DFT results

compound & space group & system & theory & remark & result & experiment \\
\hline
HfTiTaNbN4 & P2/m & - & GGA-PBEsol & - & N(E) within ~0.2 eV of EF 0.380 states/eV per atom & - \\
CuCl & Fm-3m & - & LDA & - & calculated band gap 0.4 eV & CuCl (γ): band gap = 3.4 eV (direct) \\
Al2O3 & R3m, no. 160 & -0.75% uniaxial strain along [11-20] & revPBE & - & calculated smallest valence-to-conduction band gap at the same k-point 4.162 eV & unstrained Al2O3 (sapphire, R-3c): band gap = 9.0 eV (300 K) \\
GeSc2SeTe3 & - & nanosheet & GGA-PBE & doubtful & work function φ 4.8 eV & - \\
Ba3ZrNb2O9 & P-3m1, no. 164 & - & GGA-PBE & - & formation energy from the elements -3.0 eV per atom & - \\
InGaNSb & R3m & - & r²SCAN & - & formation energy from the elements 0.0 eV per atom & - \\
CaMn2Pb2 & I4/mmm, no. 139 & spins alternating (100) planes & LDA (VWN) & doubtful: it includes the strain energy of another functional's geometry & E − EFM (FM-initialized reference) -151.5 meV per Mn atom & - \\
GaAlS3 & Cc, no. 9 & -1.5% biaxial strain in the (001) plane & r²SCAN & - & mh* (harmonic average over directions) 1.356 m_0; ΔE vs. the undeformed cell 2.669 meV/atom; average of the two in-plane principal stresses (tension taken as positive) -1.236 GPa & - \\
ordered Ga0.5Al0.5N & P3m1, no. 156 & - & GGA-PBEsol & - & total energy with respect to the Cm structure 2.12 meV/atom & - \\
WMoS2Se2 & P-6m2, no. 187 & +1% uniaxial strain along [1-100], other dimensions held & B3LYP & - & calculated band gap 1.3 eV & WMoS2Se2 (alloy, P63/mmc): optical gap = 1.74 eV (nanostructure, UV-Vis absorbance) \\
Fe3AlB & Pm-3m, no. 221 & - & MS2 & - & magnetic moment per atom 0.5 μB/atom & - \\
Mo3ReS8 & Pmm2, no. 25 & +1% biaxial strain in the (010) plane & PBE+D3(BJ) & - & volume 17 Å³/atom & - \\
GeSi5C2 & R3m & -1% biaxial strain in the (0001) plane & GFN1-xTB (tight binding) & doubtful: it relaxed to a cell whose proportions differ from the given one's by over 8% & N(E) within ~0.2 eV of EF 0.120 states/eV per atom; ΔE vs. the undeformed cell 2.172 meV/atom; average of the two in-plane principal stresses (tension taken as positive) -1.894 GPa & - \\
TiWO5 & I4mm, no. 107 & - & GGA-PBE & doubtful & mh* (harmonic average over directions) 1.476 m_0 & - \\
MgZnSiO4 & Imma, no. 74 & +2.4% uniaxial strain along [001] & GGA-PBEsol & - & calculated smallest valence-to-conduction band gap at the same k-point 3.049 eV & - \\
Ag & Im-3m, no. 229 & - & LAK & - & volume 20 Å³/atom & Ag (Fm-3m): volume = 16.87 Å³/atom (diffraction) \\
Mn2PCl & R3m, no. 160 & - & PET-OMat-S (machine-learned potential) & doubtful: it relaxed to a cell whose proportions differ from the given one's by over 8% & volume 17 Å³/atom & - \\
ordered In0.5Al0.5Sb & R3m, no. 160 & -3% uniaxial strain along [0001] & PBEsol+SOC & doubtful: the gap is so narrow that the bands may be crossed or inverted & calculated smallest valence-to-conduction band gap at the same k-point 0.086 eV & - \\
β-Sn-type InSb & - & +1% biaxial strain in the (001) plane & WC & - & N(E) within ~0.2 eV of EF 0.424 states/eV per atom; Fermi velocity averaged over the Fermi surface 11.76 10⁵ m/s & - \\
Zr2TlC MAX phase & - & +3% biaxial strain in the (11-20) plane & GGA-PBEsol & - & εzz (z normal to the (11-20) plane) -1.326 % & - \\
LiBiSeTe & Pmn2_1, no. 31 & +2% uniaxial strain along [001] & GGA-PBEsol & - & mh* (harmonic average over directions) 0.664 m_0; ΔE vs. the undeformed cell 1.100 meV/atom; longitudinal stress in uniaxial tension (+) or compression (−) 0.704 GPa & - \\
Li2VNbS6 & R3, no. 146 & - & SevenNet-l3i5 (machine-learned potential) & - & formation energy from the elements -0.8 eV per atom & - \\
MoSSe & - & nanosheet, +1.5% uniaxial strain in its plane, at right angles to a shortest lattice vector & GGA-PBEsol & doubtful & mh* (harmonic average over directions) 0.648 m_0 & - \\
SnGe2N4 & P2_1/m, no. 11 & -1% biaxial strain in the (100) plane & GGA-PBEsol & - & volume 14 Å³/atom & - \\
ZnCdNi4O8 & F-43m, no. 216 & - & MACE-MPA-0 (machine-learned potential) & without LO-TO splitting & highest optical phonon frequency at Γ 608 cm-1 & - \\
Li2PdO2 & C2/m, no. 12 & - & r²SCAN & doubtful: it includes the strain energy of another functional's geometry & relative energy vs. Immm ordering 258.0 meV/atom & - \\
CeB3C3 & R3m & - & GGA-PBE & - & calculated band gap 0.0 eV & - \\
Pt2CdCoO4 & P2/m, no. 10 & - & r²SCAN & doubtful: the average over energy may be far from the value at the Fermi level itself, and can even change the other way & N(E) within ~0.2 eV of EF 0.520 states/eV per atom & - \\
CuPb3O4 & Fmm2, no. 42 & on the lattice of CuSn3O4 & rev-vdW-DF2 & - & average distance from each atom to its closest neighbor 2.062 Å; mean bond length between the Pb site and its 4 nearest neighbours 2.307 Å & - \\
Mn2CoSb2O8 & P2_1/c, no. 14 & - & PBE+U & - & maximum spin magnetic moment on a single atom 4.580 Bohr magnetons & - \\
AlScO3 & Pm-3m, no. 221 & - & r²SCAN & - & calculated band gap 1.8 eV & - \\
ordered AlP0.5As0.5 & R3m, no. 160 & - & SCAN & doubtful: it includes the strain energy of another functional's geometry & formation energy from the elements -0.7 eV per atom & - \\